Task: estimate the DFT (PBEsol) result for In₄Sb₃Se [Cmmm].
Answer: volume 26.7 Å³ per atom

Q: What does PET-MAD-S 1.6+D3(BJ) (machine-learned potential) give for YTaO₄ [Cmc2₁] (+1.5% axial strain in the [001] direction)?
A: The volume is 12.9 Å³ per atom.
Measurements on unstrained YTaO4 (P2/c) find a volume of 12.22 Å³/atom (diffraction).

Q: What does DFT (PBEsol) give for Mn₄PdNi [Amm2]?
A: The volume is 11.0 Å³ per atom.

Task: estimate the DFT (PBE) result for YMoNi11 [Imm2].
Answer: volume 12.3 Å³ per atom

Q: What does DFT (PBEsol) give for stannite Cu2CdSiTe4 [I-42m]?
A: The volume is 27.2 Å³ per atom.

Task: estimate the r2SCAN meta-GGA result for VMn₂ [I4/mmm].
Answer: volume 11.3 Å³ per atom

Q: What does r2SCAN meta-GGA give for TaW6Mo [P4/mmm]?
A: The volume is 16.1 Å³ per atom.

Q: What does r2SCAN meta-GGA give for Ba₆Zn₂CdIn₃ [Immm]?
A: The volume is 37.2 Å³ per atom.

Task: estimate the DFT (PBEsol) result for Ti₂Cu₃Ru [Cmmm].
Answer: volume 13.1 Å³ per atom

Q: What does PET-MAD-S 1.6 (machine-learned potential) give for Cs₄Ca₂Cl₄IBr₃ [Amm2] (-1% axial strain in the [010] direction)?
A: The volume is 38.5 Å³ per atom.

Q: What does r2SCAN meta-GGA give for Sr₂CuZn₂Sb₃ [P6₃/mmc]?
A: The volume is 26.9 Å³ per atom.

Q: What does DFT (PBEsol) give for Mg₅ZnS₂Te₄ [Cm]?
A: The volume is 28.5 Å³ per atom.

Q: What does EAM (force field) give for TiMoNiCo₅ [Pmm2]?
A: The volume is 12.4 Å³ per atom.

Task: estimate the Stillinger-Weber (force field) result for Cd₂Hg₃ZnSe₆ [Cm] (at 4 GPa).
Answer: volume 25.3 Å³ per atom

Task: estimate the vdW-DF-cx result for MgGeTe2 [P4/mmm].
Answer: volume 26.9 Å³ per atom

Q: What does rev-vdW-DF2 give for 2H-TaS₂ [P6₃/mmc] (remark: doubtful: a label or description may not fit the structure that was computed)?
A: The volume is 19.6 Å³ per atom.
Measurements on it find a volume of 19.18 Å³/atom (diffraction).